Calculated properties

Task: estimate the optB88-vdW result for Cr2AsPS8 in Cm.
Answer: largest on-site spin moment 2.930 μ_B

Task: estimate the WC result for tetragonal RhMo2Ti3 in P4/mmm.
Answer: mean density of states in a window of roughly ±0.4 eV centred on E_F 1.026 states/eV per atom

Measurements on SnSr2O4 (Cmce) find an optical gap of 4.6 eV (roughly, at an unstated temperature, by optical absorption).
Q: What does RS-DDH give for orthorhombic SnSr2O4 in Cmce?
A: The computed width of the largest electronic gap close to E_F is 5.610 eV and the computed energy gap between occupied and unoccupied states is 5.610 eV.

Task: estimate the PBEsol result for Zn substituting for Cu in SrCu2O2 in I41/amd (1 in 12).
Answer: substitutional energy 0.6 eV

Task: estimate the PBEsol result for Mg4Ag3 in I4/mmm.
Answer: enthalpy of formation -0.2 eV atom⁻¹

Task: estimate the PBEsol result for monoclinic Hf2Cr2C3 in C2/m.
Answer: mean density of states in a window of roughly ±0.2 eV centred on E_F 0.607 states/eV per atom, shear modulus (VRH average) 144.7 GPa, VRH-averaged elastic modulus E 359.3 GPa, VRH Poisson's ratio 0.242, longitudinal sound velocity v_l (polycrystalline) 6.395 km/s and aggregate shear-wave velocity V_S 3.731 km/s

Q: What does r2SCAN+SOC give for tetragonal AlNiTa4 in P4/mcc?
A: The mean density of states in a window of roughly ±0.4 eV centred on E_F is 0.692 states/eV per atom.

Task: estimate the MS0 result for triclinic Hf3Ba3As2P4 in P-1 (remark: doubtful: it includes the strain energy of another functional's geometry).
Answer: enthalpy of mixing ΔH_mix from the R-3m end members BaHfAs2 and BaHfP2 2.138 meV atom⁻¹